{"formula": "ordered Ta₀.₅Nb₀.₅Te₄", "sg": "P422, tetragonal", "xc": "PBEsol", "formation enthalpy [eV/atom]": -0.30}
{"formula": "BaTaS₃", "sg": "P6₃/mmc, hexagonal", "xc": "PBEsol", "atomic volume [Å^3/atom]": 22.6, "experimental value": "volume 23.31 Å³/atom (diffraction)"}
{"formula": "BPS₂O₂", "sg": "C2, monoclinic", "xc": "PBEsol", "bulk elastic modulus [GPa]": 50}
{"formula": "SnF₂", "sg": "Fm3̄m, cubic", "case": "(111) facet, film thickness 6.7 Å", "xc": "PBEsol", "remark": "doubtful", "avg. NN distance rNN [Å]": 2.251, "height difference between the highest and lowest nuclei in the film [Å]": 3.782, "minimum atomic pair distance r_min [Å]": 2.184}
{"formula": "MnFeCo₂", "sg": "Imm2, orthorhombic", "case": "(010) facet, film thickness 6.0 Å", "xc": "PBEsol", "spin polarization P close to the Fermi level [%]": -37.34, "maximum local spin moment [μB]": 3.182}
{"formula": "ordered In₀.₅Ga₀.₅As₀.₅Sb₀.₅", "sg": "P3m1, trigonal", "case": "(112̄0) facet, film thickness 6.6 Å", "xc": "PBE", "avg. NN distance rNN [Å]": 2.600, "height difference between the highest and lowest nuclei in the film [Å]": 5.187, "minimum atomic pair distance r_min [Å]": 2.489}
{"formula": "Ga2Al3Sb5", "sg": "C2", "case": "(100) surface, 19.4 Å film", "xc": "PET-OMAD-S (machine-learned potential)", "specific surface energy [J/m^2]": 0.82}
{"formula": "Ga₃PAs₂", "sg": "Imm2, orthorhombic", "case": "(010) facet, film thickness 11.8 Å", "xc": "HSE06@PBE", "computed Eg [eV]": 1.59}
{"formula": "AlVC2", "sg": "P63mc", "case": "Pb substituting for Al, 1 in 8", "xc": "TPSS", "remark": "doubtful", "total magnetic moment per cell [μB]": 0.493, "maximum local spin moment [μB]": 0.076}
{"formula": "monoclinic AlNbO₄", "case": "(100) facet, film thickness 5.8 Å", "xc": "HSE06@PBE", "computed Eg [eV]": 5.80}
{"formula": "anhydrite II (CaSO₄)", "case": "neutral O monovacancy (V_O) (site 2 of 2), 36 atoms/cell", "xc": "PBEsol", "mean outward relaxation of the nearest neighbours around the defect [Å]": -0.203, "maximum displacement of a host atom from its unrelaxed position [Å]": 0.211}
{"formula": "Ga3AlN3P", "sg": "Cm", "xc": "r²SCAN+rVV10", "electron effective mass [m_e]": 0.19}
{"formula": "ordered GaAs₀.₇₅P₀.₂₅", "sg": "P4̄3m, cubic", "xc": "PBEsol+D3", "formation enthalpy [eV/atom]": -0.34}
{"formula": "Ti₆Si₆C₁₁As", "sg": "Cm, monoclinic", "case": "closely spaced dopants", "xc": "PET-OMat-S (machine-learned potential)", "E(pair) − E(isolated defects) [eV]": -0.619}
{"formula": "ordered FeNiTlTe₁.₅S₀.₅", "sg": "C2, monoclinic", "xc": "PBEsol", "remark": "not the ground state", "formation enthalpy [eV/atom]": -0.16}
{"formula": "MgAl", "sg": "R3̄m, rhombohedral", "case": "(101̄0) facet, film thickness 8.8 Å", "xc": "PET-OMat-S (machine-learned potential)", "specific surface energy [J/m^2]": 0.69}
{"formula": "ordered Sn₀.₅Ge₀.₁₂₅Si₀.₃₇₅", "sg": "R3m, rhombohedral", "case": "substitutional Al impurity at the Si site (Al_Si) (next to 3 Ge and 1 Si), +1% (0001) epitaxial strain, dopant fraction 1/12", "xc": "PBEsol", "mean density of states in a window of roughly ±0.4 eV centred on EF [states/eV per atom]": 0.172}
{"formula": "β-Ga₂Se₃", "case": "(010) facet, film thickness 12.0 Å", "xc": "LDA", "E_vac − E_CBM [eV]": 4.41}
{"formula": "Nb₂CrFe", "sg": "P4/mmm, tetragonal", "xc": "PBEsol", "atomic volume [Å^3/atom]": 14.0}
{"formula": "ordered Si₀.₅Ge₀.₅", "sg": "C2/m, monoclinic", "case": "neutral Si monovacancy (V_Si), 36-atom supercell under -1% (112̄0) biaxial strain ({110} of the parent cubic lattice)", "xc": "PBEsol", "mean outward relaxation of the nearest neighbours around the defect [Å]": -0.426, "maximum displacement of a host atom from its unrelaxed position [Å]": 0.934}
{"formula": "BSb", "sg": "F-43m", "xc": "PBE", "atomic volume [Å^3/atom]": 18.4}
{"formula": "TaMoSe4", "case": "sheet", "xc": "PBEsol", "work function [eV]": 5.57}
{"formula": "Ga₂AlPSb₂", "sg": "P3m1, trigonal", "case": "neutral Al on the Sb site (Al_Sb) (next to 1 Al and 3 Ga), 24-atom simulation cell, with respect to the elemental phases", "xc": "PBEsol+D3", "remark": "doubtful: it includes the strain energy of another functional's geometry", "energy of formation [eV]": 1.76}
{"formula": "ordered GeS₀.₅Se₁.₅", "sg": "C2, monoclinic", "case": "neutral Se self-interstitial (Seᵢ), 48 atoms/cell", "xc": "HSE06", "computed largest eigenvalue gap in the neighborhood of the Fermi level [eV]": 2.624, "computed electronic gap between occupied and empty levels [eV]": 2.624}